{"compound": "Co", "space_group": "Fm-3m", "method": "PBEsol", "B_0 [GPa]": 239, "measured": "bulk modulus 187 GPa (fcc)"}
{"compound": "wurtzite CdTe", "method": "LDA", "volume [Å³ per atom]": 33.2, "measured": "CdTe (F-43m): volume 34.01 Å³/atom (diffraction)"}
{"compound": "InGaAlP3", "space_group": "Cm", "method": "PBE", "d_min(Ga–first shell) [angstrom]": 2.384, "maximum distance from Ga to its first-shell neighbors [angstrom]": 2.409}
{"compound": "Ga4TeSeS2", "system": "2D sheet, biaxial strain ε_∥ = +1%", "method": "PET-MAD-S 1.6 (machine-learned potential)", "strain energy [meV atom⁻¹]": 1.739, "mean normal membrane stress (tension positive) [N/m]": 0.891}